{"compound": "Cr₂Ga", "space_group": "I4/mmm", "method": "r2SCAN meta-GGA", "calculated Eg [eV]": 0.0}
{"compound": "Cd₃MgSe₂S₂", "space_group": "R3m", "system": "SL with (m, n) = (2, 2)", "method": "HSE06 hybrid DFT", "calculated Eg [eV]": 1.9}
{"compound": "Cu₂PdAuSn₂", "space_group": "P4/nmm", "system": "SL with (m, n) = (2, 2)", "method": "DFT (PBEsol)", "calculated Eg [eV]": 0.0}
{"compound": "Nb₂Co₃Ru", "space_group": "R3̄m", "method": "DFT (PBEsol)", "calculated Eg [eV]": 0.0}
{"compound": "MgZnC", "space_group": "P4/mmm", "system": "4 + 4 superlattice", "method": "HSE06 hybrid DFT", "calculated Eg [eV]": 0.7}
{"compound": "NaCuZrS3", "space_group": "Cmcm", "method": "r2SCAN meta-GGA", "calculated Eg [eV]": 0.8, "experiment": "band gap = 1.4 eV (powder, diffuse reflectance)"}
{"compound": "SnSeS", "space_group": "P3m1", "system": "SL with (m, n) = (4, 4)", "method": "revM11", "calculated Eg [eV]": 5.4, "experiment": "SnSeS (alloy, P-3m1): band gap = 1.59 eV (nanostructure, diffuse reflectance)"}
{"compound": "SnGeS₂", "space_group": "Pmc2₁", "system": "SL with (m, n) = (1, 1)", "method": "mTASK", "calculated Eg [eV]": 1.6}